First-principles data

At the DFT (r2SCAN) level, tetragonal CaSiO₂S (P4mm) (remark: doubtful) shows a hole eff. mass (directional harmonic avg.) of 1.176 m_e. At the hybrid DFT (HSE06) level, NbSe4 (P4/mcc) shows a D(E) averaged from about 0.2 eV below to about 0.2 eV above EF of 0.162 states/eV per atom. At the DFT-PBEsol level, VIr (P21/m) shows a ΔEf of -0.47 eV per atom. At the SevenNet-l3i5 (machine-learned potential) level, Ni3InC (Pm-3m) shows a Voigt–Reuss–Hill shear modulus of 50.88 GPa, a Hill Young's modulus EH of 140.1 GPa, an elastic modulus C11 of 317.4 GPa, an elastic modulus C12 of 126.5 GPa, an elastic modulus C44 of 32.47 GPa and a Poisson's ratio (Voigt–Reuss–Hill average) of 0.377. According to TPSSh, triclinic ordered RuAl₀.₇₅In₂.₂₅ (P1) (+2.4% biaxial strain in the (001) plane, other dimensions held) has a theoretical band gap of 0.37 eV. According to PBE0+SOC, ZnPbF6 (R-3) has an average volume per atom of 15.1 Å³/atom. In the lab, it shows a volume of 13.86 Å³/atom (diffraction). At the DFT (r2SCAN) level, vacancy-ordered double perovskite Rb2SnCl6 (Fm-3m) (+1% uniaxial strain along [001]) shows a ρ_calc of 3.152 g cm⁻³, a mean nearest-neighbour distance of 2.702 Å, a min. Sn–1NN distance of 2.446 Å, a longest Sn bond length in the first coordination shell of 2.452 Å and an avg. transverse strain εT of -0.321 %. At the DFT (r2SCAN) level, tetragonal ordered PtIn₀.₅Ga₀.₅ (P4/mmm) shows an average volume per atom of 16.3 Å³/atom. At the PET-MAD-S 1.6 (machine-learned potential) level, FeSi-type RuSi (P213) (remark: without LO-TO splitting) shows a highest Γ-point phonon frequency of 405 cm-1. At the hybrid DFT (HSE06) level, HfTi2SiO8 (Cmm2) shows an a-axis length of 6.391 Å, a b of 6.458 Å, a lattice parameter c of 5.923 Å, a ρ_calc of 5.845 g cm⁻³, a mean nearest-neighbour distance of 1.867 Å and a min. Ti–1NN distance of 1.919 Å. According to PET-OMAD-S (machine-learned potential), monoclinic Pb₂MgSnTe₄ (lead magnesium tin telluride) (P2/m) has a Voigt–Reuss–Hill shear modulus of 24.08 GPa, a Hill Young's modulus EH of 61.01 GPa, a Poisson's ratio (Voigt–Reuss–Hill average) of 0.267, a longitudinal acoustic velocity (polycrystalline average) of 3.250 km/s, a polycrystalline transverse sound velocity of 1.833 km/s and a Debye temperature from elastic constants of 193.4 K. At the PET-MAD-S 1.6 (machine-learned potential) level, LaYPtGe (Amm2) shows an average volume per atom of 24.5 Å³/atom. At the r2SCAN+rVV10 level, Mo4Se7S (Cm) shows an average volume per atom of 20.9 Å³/atom. At the DFT (r2SCAN) level, Pd4AlGa3 (Im-3m) shows a D(E) averaged from about 0.4 eV below to about 0.4 eV above EF of 0.328 states/eV per atom and a highest zone-center phonon frequency of the computed cell of 239.8 cm-1. At the DFT-PBEsol level, rhombohedral CaZn₃SeTe₃ (R3m) shows a lowest optical phonon frequency at Γ (imaginary shown as negative) of 18.03 cm-1. At the DFT-PBEsol level, tetragonal KAgH₃ (potassium silver hydride) (I4/mmm) shows a ΔEf of -0.05 eV per atom. According to hybrid DFT (HSE06), HgCdS2 (Cm) has an average volume per atom of 25.7 Å³/atom. At the DFT (r2SCAN) level, rhombohedral KLaS₂ (potassium lanthanum sulfide) (R-3m) (-1.5% uniaxial strain along [1-100]) shows a static dielectric constant κ of 11.8. According to DFT (r2SCAN), TiNb2Sn (P42/mmc) has an average volume per atom of 18.4 Å³/atom. According to DFT (r2SCAN), tetragonal W₃NbSi₈ (tungsten niobium silicide) (P4/mmm) has an average volume per atom of 13.7 Å³/atom. According to PET-OMAD-S (machine-learned potential), rhombohedral ordered SnS₀.₂₅Te₀.₇₅ (R-3m) has a ΔEf of -0.33 eV per atom. At the DFT-PBEsol level, Al2SeS (P2/m) shows an electron band mass of 0.94 m_e. At the hybrid DFT (HSE06) level, rhombohedral Hf-V-Ni compound Hf₂V₃Ni (R-3m) (on the lattice of Ta2V3Ni) shows a D(E) averaged from about 0.2 eV below to about 0.2 eV above EF of 0.626 states/eV per atom. At the DFT (r2SCAN) level, orthorhombic Ba₃SSe₂ (Immm) shows a bulk modulus K of 41 GPa. At the DFT-PBEsol level, tetragonal NaLiCdTiO₄ (I-4) shows a ΔEf of -2.16 eV per atom. According to HSE06+D3, tetragonal GaSbSe₄ (P-42c) (on the lattice of GaPSe4) has a theoretical band gap of 2.06 eV. At the DFT (r2SCAN) level, rhombohedral AlRhF₆ (aluminum rhodium fluoride) (R-3) shows a highest zone-center phonon frequency of the computed cell of 658.1 cm-1 and an enthalpy of mixing ΔH_mix from the R-3c end members RhF₃ and AlF₃ of 39.44 meV/atom. According to DFT-PBEsol, tetragonal K₂CdCl₂Br₂ (I4/mmm) has an elastic modulus C33 of 35.99 GPa, an elastic modulus C44 of 4.84 GPa, a Poisson's ratio (Voigt–Reuss–Hill average) of 0.330, a longitudinal acoustic velocity (polycrystalline average) of 3.135 km/s, a polycrystalline transverse sound velocity of 1.579 km/s and a Debye temperature from elastic constants of 167.8 K. According to hybrid DFT (HSE06), orthorhombic SrCu₂Te₂ (strontium copper telluride) (Fmmm) has a theoretical band gap of 1.19 eV. According to DFT-PBEsol, TlScF6 (R-3) (+2.4% uniaxial strain along [0001]) has an average volume per atom of 16.2 Å³/atom. According to DFT (r2SCAN), MgLa2Y (I-4m2) has a ΔEf of 0.01 eV per atom. According to r2SCAN+D3(BJ), monoclinic TeSe₂ (C2) has a theoretical Eg (direct) of 0.871 eV.